Within PBEsol, Ge at the Sb position (GeSb) in ordered AlP$_{0.5}$Sb$_{0.5}$ [No. 115] (sublattice concentration 1/8) is found to have an a-axis length of 4.058 Å, a c lattice constant of 5.877 Å, an average distance from the dopant site to its 4 nearest neighbors of 2.440 Å and a per-atom volume change ΔV/V$_{0}$ of -1.469 %.
Within PBEsol, Hg substituting for Al (3-fold site) in Al2NP [P3m1] (under -0.5% of biaxial strain in the (0001) plane (on the ordered crystal's own axes), 1 in 18) is found to have an a-axis length of 3.440 Å, a c lattice constant of 5.874 Å, an average distance from the dopant site to its 3 nearest neighbors of 2.429 Å and a per-atom volume change ΔV/V$_{0}$ of 1.562 %.
Bi at the Cu position (BiCu) in Co$_{2}$CuS$_{4}$ [No. 141] (sublattice concentration 1/4) was studied in PBEsol, where its a-axis length equals 6.721 Å, its c lattice constant equals 9.551 Å, its average distance from the dopant site to its 4 nearest neighbors equals 2.554 Å and its per-atom volume change ΔV/V$_{0}$ equals 6.301 %.
InAl2N3 [Cm] was studied in LDA, where its a-axis length equals 11.90 Å, its b equals 3.210 Å, its c lattice constant equals 7.612 Å, its crystallographic density D$_{x}$ equals 4.980 g/cm³, its average nearest-neighbour interatomic distance equals 1.919 Å and its β angle of the conventional unit cell equals 104.8 deg.
As substituting for O (site 2 of 3) in Ba3Zr2O7 [I4/mmm] (14.3% As) was studied in PBEsol, where its a-axis length equals 4.227 Å, its c lattice constant equals 24.08 Å, its average distance from the dopant site to its 2 nearest neighbors equals 2.822 Å and its per-atom volume change ΔV/V$_{0}$ equals 13.71 %.
Within PBE+D3(BJ), vanadium at the W position (next to 6 S) in ordered WS$_{1.5}$Se$_{0.5}$ [No. 156] (+1% (0001) epitaxial strain, dopant fraction 1/8) is found to have an a-axis length of 3.216 Å, a c lattice constant of 12.10 Å, an average distance from the dopant site to its 6 nearest neighbors of 2.367 Å and a per-atom volume change ΔV/V$_{0}$ of -1.278 %.
Te at the Se position (TeSe) in cubic PdSe$_{2}$ (sublattice concentration 1/16) was studied in PBE, where its a-axis length equals 6.297 Å, its average distance from the dopant site to its 4 nearest neighbors equals 2.668 Å and its per-atom volume change ΔV/V$_{0}$ equals 1.415 %.
Within PBEsol, Ti substituting for V in a sheet of VSe2 (under +1.6% of biaxial strain in its plane, 1 in 12) (remark: not the ground state) is found to have an a-axis length of 3.313 Å, a separation of the outermost nuclei along the surface normal of 3.159 Å, an average distance from the dopant site to its 6 nearest neighbors of 2.503 Å and a relative change in area per atom of 0.000 %.
As measured, Al3Y (P63/mmc) has a = 6.276, c = 4.582 Å (Ni3Sn type, single crystal, X-ray diffraction). D019 Al$_{3}$Y [No. 194] was studied in PBEsol, where its a-axis length equals 6.224 Å and its c lattice constant equals 4.579 Å.
When AgCl6Cs2In (Fm-3m) is measured, a = 10.481 Å (cubic double perovskite (elpasolite), powder XRD). AgCl$_{6}$Cs$_{2}$In double perovskite was studied in PBEsol, where its a-axis length equals 10.37 Å, its crystallographic density D$_{x}$ equals 4.172 g/cm³, its average nearest-neighbour interatomic distance equals 2.770 Å and its mean bond length at the Cs site for 12-fold coordination equals 3.668 Å.
Within PBEsol, ordered Ga$_{1.5}$Al$_{0.5}$NP [No. 156] is found to have an a-axis length of 3.502 Å and a c lattice constant of 11.65 Å.
Within PBEsol, Ge at the Sb position (GeSb) (site 3 of 3) in ordered AlAs$_{0.25}$Sb$_{0.75}$ [No. 160] (+3% biaxial strain in the (0001) plane (cubic {111}), 1 in 12 substituted) is found to have an a-axis length of 4.399 Å, a c lattice constant of 40.84 Å, an average distance from the dopant site to its 4 nearest neighbors of 2.503 Å and a per-atom volume change ΔV/V$_{0}$ of -0.764 %.
BaAg4Sb2 [R-3m] was studied in PBEsol, where its a-axis length equals 4.709 Å and its c lattice constant equals 25.95 Å.
Within PBE, Sc at the Lu position (ScLu) in C15 LuNi$_{2}$ (12.5% Sc doping) is found to have an a-axis length of 7.071 Å, an average distance from the dopant site to its 16 nearest neighbors of 2.945 Å and a per-atom volume change ΔV/V$_{0}$ of -0.876 %.
Within PBEsol, Ge$_{4}$Mg$_{4}$N$_{7}$S [No. 1] (widely separated impurity pair) is found to have an a-axis length of 7.767 Å, a b of 7.817 Å, a c lattice constant of 8.614 Å and a minimum S–S separation of 5.279 Å.
MoReS$_{2}$Te$_{2}$ [No. 44] was studied in PBE, where its a-axis length equals 7.076 Å, its b equals 7.375 Å and its c lattice constant equals 10.30 Å.
CoCuNi [No. 107] was studied in PBEsol, where its a-axis length equals 2.465 Å, its c lattice constant equals 10.57 Å, its crystallographic density D$_{x}$ equals 9.365 g/cm³, its average nearest-neighbour interatomic distance equals 2.428 Å and its minimum nearest-neighbour distance equals 2.410 Å.
Within PBEsol, Pd at the Cu position (PdCu) in Co$_{2}$Cu [No. 10] (25% Pd doping) is found to have an a-axis length of 4.386 Å, a b of 2.477 Å, a c lattice constant of 6.116 Å, an average distance from the dopant site to its 12 nearest neighbors of 2.523 Å and a per-atom volume change ΔV/V$_{0}$ of 3.267 %.
In experiments on Si3Ta5 (I4/mcm), a = 6.516, c = 11.873 Å (experimental value quoted from Jiang and Junru 1988). Within PBEsol, α-Si$_{3}$Ta$_{5}$ [No. 140] is found to have an a-axis length of 6.505 Å and a c lattice constant of 11.82 Å.
Within r2SCAN+D3(BJ), Bi$_{3}$SbSe$_{2}$Te$_{4}$ [No. 8] is found to have an a-axis length of 7.420 Å, a b of 4.287 Å and a c lattice constant of 20.43 Å.
In experiments on In2Pt (Fm-3m), a = 6.35 Å (C1 (fluorite or antifluorite type)) and the density is 10.94 g/cm³ (damiaoite, given as specific gravity). In$_{2}$Pt [No. 225] was studied in PBEsol, where its a-axis length equals 6.375 Å, its crystallographic density D$_{x}$ equals 10.89 g/cm³, its average nearest-neighbour interatomic distance equals 2.761 Å and its minimum nearest-neighbour distance equals 2.761 Å.
O substituting for N (next to 1 Al and 5 Sc) in Sc3AlN4 [I4/mmm] (1 in 16) was studied in PBE, where its a-axis length equals 4.443 Å, its c lattice constant equals 8.792 Å, its average distance from the dopant site to its 6 nearest neighbors equals 2.258 Å and its per-atom volume change ΔV/V$_{0}$ equals -0.351 %.
In at the Si position (InSi) (site 2 of 2) in ordered Sn$_{0.5}$GeSi$_{1.5}$N$_{4}$ [No. 5] (sublattice concentration 1/6) was studied in r²SCAN, where its a-axis length equals 9.738 Å, its b equals 6.860 Å, its c lattice constant equals 6.880 Å, its average distance from the dopant site to its 4 nearest neighbors equals 2.095 Å and its per-atom volume change ΔV/V$_{0}$ equals 4.695 %.
Within PBE, Co at the Al position (CoAl) in spinel Al$_{2}$HgS$_{4}$ (25% Co doping) is found to have an a-axis length of 10.28 Å, an average distance from the dopant site to its 6 nearest neighbors of 2.331 Å and a per-atom volume change ΔV/V$_{0}$ of -3.439 %.
Within PBEsol, Sb at the Ti position (SbTi) (site 3 of 3) in ordered Hf$_{0.25}$Ti$_{0.75}$O$_{2}$ [No. 8] (11.1% Sb doping) is found to have an a-axis length of 10.56 Å, a b of 3.859 Å, a c lattice constant of 7.677 Å, an average distance from the dopant site to its 6 nearest neighbors of 1.982 Å and a per-atom volume change ΔV/V$_{0}$ of 1.610 %.
Within PBE+D3(BJ), ordered GaTe$_{0.5}$Se$_{0.5}$ [No. 160] is found to have an a-axis length of 3.936 Å, a c lattice constant of 24.19 Å, a crystallographic density D$_{x}$ of 5.310 g/cm³, an average nearest-neighbour interatomic distance of 2.512 Å and an average interlayer spacing of 8.063 Å.
Within PBEsol, Se at the N position (SeN) (site 1 of 4) in AlAsIn$_{2}$N$_{2}$ [No. 6] (12.5% Se doping) is found to have an a-axis length of 6.368 Å, a b of 3.731 Å, a c lattice constant of 9.196 Å, an average distance from the dopant site to its 4 nearest neighbors of 2.547 Å and a per-atom volume change ΔV/V$_{0}$ of 7.526 %.
Al substituting for Ge (site 5 of 5) in GeC [Cm] (1 in 15) was studied in r²SCAN, where its a-axis length equals 5.592 Å, its b equals 3.229 Å, its c lattice constant equals 13.36 Å, its average distance from the dopant site to its 4 nearest neighbors equals 2.002 Å and its per-atom volume change ΔV/V$_{0}$ equals 0.165 %.
Within PBE, Ag at the Ir position (AgIr) in IrRu [No. 166] (sublattice concentration 1/16) is found to have an a-axis length of 2.715 Å, a c lattice constant of 13.37 Å, an average distance from the dopant site to its 12 nearest neighbors of 2.763 Å and a per-atom volume change ΔV/V$_{0}$ of 0.575 %.
Cl at the S position (ClS) (site 3 of 3) in MoReS$_{3}$Te [No. 156] (8.33% Cl doping) was studied in PBE+D3(BJ), where its a-axis length equals 3.206 Å, its c lattice constant equals 12.63 Å, its average distance from the dopant site to its 3 nearest neighbors equals 2.537 Å and its per-atom volume change ΔV/V$_{0}$ equals 1.350 %.
Within rVV10, ordered SnS$_{0.5}$Se$_{0.5}$ [No. 31] is found to have an a-axis length of 4.156 Å, a b of 11.70 Å and a c lattice constant of 4.520 Å.
Within PBEsol, O$_{6}$ReW [No. 123] is found to have an a-axis length of 5.357 Å and a c lattice constant of 3.785 Å.